[r2SCAN+rVV10] Y2SBr2 (R-3m): cell volume per atom = 26.0 Å^3/atom
[r2SCAN meta-GGA] InSn2SbO8 (C2/m): cell volume per atom = 12.2 Å^3/atom
[r2SCAN meta-GGA] RbSbClF5 (Cmcm): cell volume per atom = 19.9 Å^3/atom
[r2SCAN meta-GGA] NbP5O15 (P1): cell volume per atom = 13.7 Å^3/atom
[r2SCAN+rVV10] Na2CaTeI2 (I4/mmm): cell volume per atom = 32.3 Å^3/atom
[r2SCAN meta-GGA] Ca1 N2 Ti1 (P4/nmm): cell volume per atom = 13.4 Å^3/atom; vs measured: Ca1 N2 Ti1 (Pmmn): volume 13.41 Å³/atom (293 K, diffraction)
[r2SCAN meta-GGA] tychite (Na₆Mg₂(CO₃)₄(SO₄)): cell volume per atom = 11.4 Å^3/atom; vs measured: volume 11.59 Å³/atom (298 K, diffraction)
[r2SCAN+rVV10] Hg2 O4 Te1 (C2/c): cell volume per atom = 14.9 Å^3/atom